First-principles data

[PBE0] B2 ScIr: mean atomic volume = 16.5 Å3/atom [experiment: volume = 16.48 Å³/atom (diffraction)]
[rev-vdW-DF2] F3 Sb1 (Ama2, #40): mean atomic volume = 16.2 Å3/atom [experiment: volume = 16.76 Å³/atom (diffraction)]
[r2SCAN+rVV10] tetragonal CsPb₂Br₅: mean atomic volume = 33.5 Å3/atom
[BEEF-vdW] B1 H4 K1 (P4₂/nmc, #137): mean atomic volume = 12.9 Å3/atom [experiment: volume = 12.01 Å³/atom (diffraction)]